Calculated properties

r2SCAN+rVV10 run on CrNb4V2SiO20 (space group No. 3) finished: average volume per atom = 12.5 A^3/atom
r2SCAN+rVV10 run on Ag2HgSiTe4 (space group No. 82) finished: average volume per atom = 31.0 A^3/atom
r2SCAN run on Zr15WN16 (space group No. 65) finished: average volume per atom = 11.9 A^3/atom
r2SCAN+rVV10 run on LiBiTiO4 (space group No. 14) finished: average volume per atom = 12.2 A^3/atom
r2SCAN+U+rVV10 run on Ti4Ge7MoF32 (space group P1) finished: average volume per atom = 14.4 A^3/atom
HSE06 run on MgRuN2 (space group No. 122) finished: average volume per atom = 12.3 A^3/atom
r2SCAN+rVV10 run on Cs3BiSe4 (space group No. 19) finished: average volume per atom = 40.4 A^3/atom
r2SCAN run on Pt5SnSb (space group P4/mmm) finished: average volume per atom = 17.6 A^3/atom
r2SCAN run on Co5Pt4Ge (space group P4/m) finished: average volume per atom = 13.4 A^3/atom
r2SCAN+rVV10 run on Pb3Ir2S3 (space group No. 148) finished: average volume per atom = 22.1 A^3/atom
r2SCAN+U+rVV10 run on Cr3H3SiCO6 (space group No. 147) finished: average volume per atom = 10.6 A^3/atom
r2SCAN+rVV10 run on CsRh48Te8 (space group No. 99) finished: average volume per atom = 17.3 A^3/atom
r2SCAN+rVV10 run on CaBiSbO6 (space group No. 149) finished: average volume per atom = 13.9 A^3/atom
HSE06 run on Zn3B2N4 (space group No. 166) finished: average volume per atom = 12.6 A^3/atom
r2SCAN+rVV10 run on Sb3Se2 (space group R-3m) finished: average volume per atom = 27.7 A^3/atom
r2SCAN+rVV10 run on HfS3 (space group No. 11) finished: average volume per atom = 20.4 A^3/atom
r2SCAN+rVV10 run on Cs2Th2As3 (space group R-3m) finished: average volume per atom = 39.7 A^3/atom
r2SCAN+rVV10 run on TaHSe2 (space group No. 160) finished: average volume per atom = 17.0 A^3/atom
r2SCAN run on Gd16CoSi7O40 (space group No. 1) finished: average volume per atom = 13.1 A^3/atom
r2SCAN run on FeTa35N18 (space group No. 8) finished: average volume per atom = 13.2 A^3/atom
r2SCAN+rVV10 run on RbSm2CuS4 (space group No. 63) finished: average volume per atom = 24.1 A^3/atom; vs experimental value: volume = 24.17 Å³/atom (diffraction)
r2SCAN run on RbTi2(PO4)3 (space group P213) finished: average volume per atom = 13.2 A^3/atom; vs experimental value: RbTi2(PO4)3 (R-3c): volume = 12.97 Å³/atom (295 K, diffraction)
r2SCAN run on gamma′-V2O5 (space group Pnma) finished: average volume per atom = 13.8 A^3/atom; vs experimental value: V2O5 (Pmmn): volume = 12.80 Å³/atom (292 K, diffraction)
r2SCAN run on WIr3Al3Si2 (space group No. 65) finished: average volume per atom = 13.5 A^3/atom